Simulation summary

* ZnInAlO4 [R3m], (11-20) surface, 6.6 Å film: WC IP 6.2 eV
* indium metal, (111) slab, about 10 Å thick, with Mg for the outermost In: PBE+SOC (remark: doubtful) electronic density of states near the Fermi level (within about 0.2 eV) 0.368 states/eV per atom
* C40 NbSi2 [P6422], (0001) surface, 11.0 Å film: DFT-LDA work function Φ 4.3 eV [experiment: NbSi2 (P6222): work function = 4.34 eV]
* rock-salt VO [Fm-3m], Mo substituting for V, 1 in 16: DFT (PBEsol) cell length a 4.205 angstrom, mean distance between the dopant and its 6 nearest neighbours 2.168 angstrom, ΔV/V (per-atom volumes) 0.989 %
* MgCdZn4O6 [No. 8]: SevenNet-0 (machine-learned potential) atomic volume 13 Å³ per atom
* tin(IV) oxide [No. 87]: DFT (PBE) atomic volume 16 Å³ per atom [experiment: SnO2 (P42/mnm): volume = 11.91 Å³/atom (diffraction)]
* W3Ge2Si4 [C2/m]: MACE-MPA-0 (machine-learned potential) atomic volume 14 Å³ per atom
* hafnium(IV) oxide [No. 137], (100)-oriented surface, 10.8 Å film: DFT (PBEsol) theoretical minimum direct energy gap 3.848 eV [experiment: bulk HfO2 (phase not stated): smallest direct gap = 5.9 eV]
* MgCd4S4Te [No. 119], (100)-oriented surface, 4.3 Å film: WC conduction band minimum below the vacuum level 3.4 eV
* HfSe2 [P21/c], (001) surface, 9.7 Å film: r2SCAN meta-GGA (remark: doubtful: it includes the strain energy of another functional's geometry) surface energy 0.7 J/m²
* ditantalum pentoxide [No. 65]: DFT-LDA atomic volume 13 Å³ per atom [experiment: Ta2O5 (Pmmm): volume = 12.73 Å³/atom (diffraction)]
* delta-titanium(II) hydride [No. 225], Pb(Ti) defect, 1 in 8: PET-OMat-S (machine-learned potential) energy of substitution 4.2 eV
* CdCu3S4 [No. 156], neutral Vac(S) defect (site 4 of 4), 32-atom cell: DFT-LDA electronic density of states near the Fermi level (within about 0.4 eV) 0.543 states/eV per atom
* SnPtSe4 [No. 12], nanosheet, 1 layer: r2SCAN+SOC IP 5.7 eV
* sphalerite zinc telluride, (110)-oriented surface, 6.4 Å film: HSE06@PBE theoretical minimum direct energy gap 2.687 eV [experiment: bulk ZnTe (F-43m): band gap = 2.26 eV (298 K)]
* TiAl3-type Pd3In [No. 139]: PET-OMat-S (machine-learned potential) atomic volume 16 Å³ per atom
* BaNiS2 [No. 129], (100)-oriented surface, 6.5 Å film: r2SCAN meta-GGA electronic density of states near the Fermi level (within about 0.2 eV) 0.715 states/eV per atom
* InAlN2, (010) slab, about 12 Å thick (on the ordered crystal's own axes), with Sc for the outermost In: r2SCAN meta-GGA IP 3.7 eV
* FeSe [P63/mmc], (10-10) surface, 9.7 Å film: DFT (PBEsol) net magnetic moment μ 1.0 μ_B/atom
* NaLiBaCa5N2 [Amm2]: DFT (PBE) theoretical E_g 0.0 eV
* beta-indium monochloride, neutral F(i) defect, 24-atom cell, Cl-rich: AM05 (remark: doubtful: it includes the strain energy of another functional's geometry) defect formation energy -2.2 eV
* α-aluminum trihydride, (11-20)-oriented surface, 9.0 Å film: HSE06@PBE conduction band minimum below the vacuum level 4.3 eV
* BaSrHfTiO6 [No. 47]: r2SCAN meta-GGA (remark: doubtful: it includes the strain energy of another functional's geometry) ΔE_mix vs. P4/mmm BaSrTi2O6 and P4/mmm BaSrHf2O6 9.694 meV atom⁻¹
* Fe2CoPt [Cmcm], (001) surface, 6.1 Å film: DFT (PBEsol) surface energy 2.2 J/m²
* Ga3AlO6 [No. 8], neutral Vac(O) defect (site 5 of 6), 30-atom cell: HSE06@PBE theoretical largest E_g near the Fermi energy 3.179 eV, theoretical HOMO-LUMO energy gap ΔE_HL 3.179 eV [experiment: Al0.5Ga1.5O3 (alloy, monoclinic beta, C2/m): band gap = 5.15 eV (film, XPS energy loss onset)]
* GaAl5N4As2 [P3m1], neutral N vacancy (site 3 of 4), 36-atom cell, from the pure elements: PET-OMat-S (machine-learned potential) defect formation energy 2.3 eV
* Sr2AuC [No. 63]: r2SCAN meta-GGA electronic density of states near the Fermi level (within about 0.2 eV) 0.598 states/eV per atom
* Sb2Se2Te [R3m], sheet, 2 layers: rev-vdW-DF2 mean nearest-neighbor separation 2.928 angstrom, thickness t measured between outermost atomic centres 16.76 angstrom, average spacing between adjacent layers 9.762 angstrom
* Mg2GeHfO6 [R3], Ga substituting for Hf, 1 in 4: HSE06 hybrid DFT theoretical largest E_g near the Fermi energy 5.309 eV, theoretical HOMO-LUMO energy gap ΔE_HL 0.211 eV, cell spin magnetic moment 1 Bohr magnetons, maximum local spin moment 0.141 Bohr magnetons
* PdPt [No. 129], (100)-oriented surface, 5.5 Å film: r2SCAN meta-GGA electronic density of states near the Fermi level (within about 0.2 eV) 1.831 states/eV per atom
* ScAlN2 [No. 12]: SevenNet-l3i5 (machine-learned potential) E_f -1.5 eV atom⁻¹
* SnGeBi4Te8 [Cm], sheet, 2 layers: PBE+D3(BJ) cleaving energy 0.5 J/m²